fluorite-type strontium chloride by PET-OMat-S (machine-learned potential) -> average κL at room temperature 1.939 W/(m·K), lattice thermal conductivity (κxx + κyy + κzz)/3 at room temperature with one isotope per element 1.948 W/(m·K); vs experiment: thermal conductivity 2.3 W/(m K) (300 K)
wurtzite magnesium telluride (#186) by r²SCAN -> average κL at room temperature 16.53 W/(m·K), in-plane (⊥ c) lattice thermal conductivity at room temperature 15.70 W/(m·K), κph ∥ c at room temperature 18.18 W/(m·K), lattice thermal conductivity (κxx + κyy + κzz)/3 at room temperature with one isotope per element 17.50 W/(m·K)
SrCa2O3 (#164), 2 GPa by PET-OMat-S (machine-learned potential) -> average κL at room temperature 8.255 W/(m·K), in-plane (⊥ c) lattice thermal conductivity at room temperature 8.544 W/(m·K), κph ∥ c at room temperature 7.675 W/(m·K), lattice thermal conductivity (κxx + κyy + κzz)/3 at room temperature with one isotope per element 8.323 W/(m·K)
YZnPO (R-3m) by PET-OMat-S (machine-learned potential) -> average κL at room temperature 6.249 W/(m·K), in-plane (⊥ c) lattice thermal conductivity at room temperature 7.476 W/(m·K), κph ∥ c at room temperature 3.794 W/(m·K), lattice thermal conductivity (κxx + κyy + κzz)/3 at room temperature with one isotope per element 6.348 W/(m·K)
CsLaS2 (#160) by PET-MAD-S 1.6 (machine-learned potential) -> average κL at room temperature 2.695 W/(m·K), in-plane (⊥ c) lattice thermal conductivity at room temperature 3.250 W/(m·K), κph ∥ c at room temperature 1.585 W/(m·K), lattice thermal conductivity (κxx + κyy + κzz)/3 at room temperature with one isotope per element 2.699 W/(m·K)
Sc2S3 (C2/m) by PET-MAD-S 1.6 (machine-learned potential) -> average κL at room temperature 5.727 W/(m·K), lattice thermal conductivity (κxx + κyy + κzz)/3 at room temperature with one isotope per element 5.745 W/(m·K)
ordered Mg0.6Zn0.4O (#139), +3.6% [001]/[100] shear strain by r²SCAN -> average κL at room temperature 13.36 W/(m·K), in-plane (⊥ c) lattice thermal conductivity at room temperature 14.65 W/(m·K), lattice thermal conductivity (κxx + κyy + κzz)/3 at room temperature with one isotope per element 13.65 W/(m·K)
MgZnO2 (P-4m2), -1% biaxial strain in the (001) plane by PET-OMat-S (machine-learned potential) -> average κL at room temperature 30.51 W/(m·K), in-plane (⊥ c) lattice thermal conductivity at room temperature 35.00 W/(m·K), κph ∥ c at room temperature 21.52 W/(m·K), lattice thermal conductivity (κxx + κyy + κzz)/3 at room temperature with one isotope per element 32.63 W/(m·K)
MgZn4SSe4 (R3m) by r²SCAN (remark: doubtful) -> average κL at room temperature 12.15 W/(m·K), in-plane (⊥ c) lattice thermal conductivity at room temperature 13.32 W/(m·K), κph ∥ c at room temperature 9.806 W/(m·K), lattice thermal conductivity (κxx + κyy + κzz)/3 at room temperature with one isotope per element 12.74 W/(m·K)
beta-cristobalite silica (#122), [110] axis strained uniaxially by -2% by PET-MAD-S 1.6+D3(BJ) (machine-learned potential) -> average κL at room temperature 13.03 W/(m·K), in-plane (⊥ c) lattice thermal conductivity at room temperature 13.64 W/(m·K), κph ∥ c at room temperature 11.82 W/(m·K), lattice thermal conductivity (κxx + κyy + κzz)/3 at room temperature with one isotope per element 13.06 W/(m·K); vs experiment: unstrained SiO2 (amorphous, vitreous silica): thermal conductivity 1.38 W/(m K) (298 K); unstrained SiO2 (α-quartz, P3121): thermal conductivity 6.2 W/(m K) (single crystal, in the basal plane, 293 K), thermal conductivity 8.8 W/(m K) (single crystal, along c, 350 K)
CuCd2GaTe4 (#121) by PET-OMat-S (machine-learned potential) -> average κL at room temperature 3.797 W/(m·K), in-plane (⊥ c) lattice thermal conductivity at room temperature 3.843 W/(m·K), κph ∥ c at room temperature 3.704 W/(m·K), lattice thermal conductivity (κxx + κyy + κzz)/3 at room temperature with one isotope per element 3.845 W/(m·K)
Si2Te3S (C2) by r²SCAN -> average κL at room temperature 3.527 W/(m·K), lattice thermal conductivity (κxx + κyy + κzz)/3 at room temperature with one isotope per element 3.633 W/(m·K)
ZnGa2GeN4 (#121), +1.5% equibiaxial strain in (001) by PET-MAD-S 1.6+D3(BJ) (machine-learned potential) -> average κL at room temperature 82.78 W/(m·K), in-plane (⊥ c) lattice thermal conductivity at room temperature 83.23 W/(m·K), κph ∥ c at room temperature 81.88 W/(m·K), lattice thermal conductivity (κxx + κyy + κzz)/3 at room temperature with one isotope per element 92.03 W/(m·K)
Al3P2As (#44), 1 GPa by PET-OMat-S (machine-learned potential) -> average κL at room temperature 42.95 W/(m·K), lattice thermal conductivity (κxx + κyy + κzz)/3 at room temperature with one isotope per element 42.95 W/(m·K)
zincblende magnesium selenide by GGA-PBEsol -> average κL at room temperature 18.38 W/(m·K), lattice thermal conductivity (κxx + κyy + κzz)/3 at room temperature with one isotope per element 19.68 W/(m·K)
chalcopyrite CuInS2 (I-42d), at 3 GPa by PET-MAD-S 1.6 (machine-learned potential) -> average κL at room temperature 5.816 W/(m·K), in-plane (⊥ c) lattice thermal conductivity at room temperature 5.539 W/(m·K), κph ∥ c at room temperature 6.371 W/(m·K), lattice thermal conductivity (κxx + κyy + κzz)/3 at room temperature with one isotope per element 5.841 W/(m·K); vs experiment: CuInS2 (chalcopyrite, I-42d) at ambient pressure: thermal conductivity 0.037 W/(cm K)
Li3Sr3P2Sb (#189) by r²SCAN -> average κL at room temperature 2.324 W/(m·K), in-plane (⊥ c) lattice thermal conductivity at room temperature 1.878 W/(m·K), κph ∥ c at room temperature 3.216 W/(m·K), lattice thermal conductivity (κxx + κyy + κzz)/3 at room temperature with one isotope per element 2.333 W/(m·K)
AlBN2 (#156), +0.5% equibiaxial strain in (0001) by PET-MAD-S 1.6 (machine-learned potential) -> average κL at room temperature 18.88 W/(m·K), in-plane (⊥ c) lattice thermal conductivity at room temperature 13.72 W/(m·K), κph ∥ c at room temperature 29.18 W/(m·K), lattice thermal conductivity (κxx + κyy + κzz)/3 at room temperature with one isotope per element 19.01 W/(m·K)
MgHfN2 (#62) by PET-OMat-S (machine-learned potential) -> average κL at room temperature 21.00 W/(m·K), lattice thermal conductivity (κxx + κyy + κzz)/3 at room temperature with one isotope per element 21.33 W/(m·K)
GaAl6BN8 (F-43m), at 4.5 GPa by PET-MAD-S 1.6 (machine-learned potential) -> average κL at room temperature 54.15 W/(m·K), lattice thermal conductivity (κxx + κyy + κzz)/3 at room temperature with one isotope per element 55.86 W/(m·K)
MgAl2O4 spinel (Fd-3m), -4.5% uniaxial strain along [111] by PET-OMat-S (machine-learned potential) -> average κL at room temperature 32.63 W/(m·K), in-plane (⊥ c) lattice thermal conductivity at room temperature 31.25 W/(m·K), κph ∥ c at room temperature 35.41 W/(m·K), lattice thermal conductivity (κxx + κyy + κzz)/3 at room temperature with one isotope per element 33.02 W/(m·K); vs experiment: unstrained MgAl2O4 (spinel, Fd-3m): thermal conductivity 14.6 W/(m K) (298 K), thermal conductivity 15 W/(m K) (single crystal, 298 K)
Sr3BiBr3 (#221) by r²SCAN (remark: doubtful: two programs disagree under PBEsol) -> average κL at room temperature 1.592 W/(m·K), lattice thermal conductivity (κxx + κyy + κzz)/3 at room temperature with one isotope per element 1.598 W/(m·K)
zinc aluminum telluride (#111) by PET-MAD-S 1.6 (machine-learned potential) -> average κL at room temperature 8.169 W/(m·K), in-plane (⊥ c) lattice thermal conductivity at room temperature 8.848 W/(m·K), κph ∥ c at room temperature 6.811 W/(m·K), lattice thermal conductivity (κxx + κyy + κzz)/3 at room temperature with one isotope per element 8.515 W/(m·K)
zinc-blende GaN (F-43m) by PET-OMAD-S (machine-learned potential) -> average κL at room temperature 181.7 W/(m·K), lattice thermal conductivity (κxx + κyy + κzz)/3 at room temperature with one isotope per element 238.7 W/(m·K); vs experiment: GaN (P63mc): thermal conductivity 210 W/(m K) (300 K)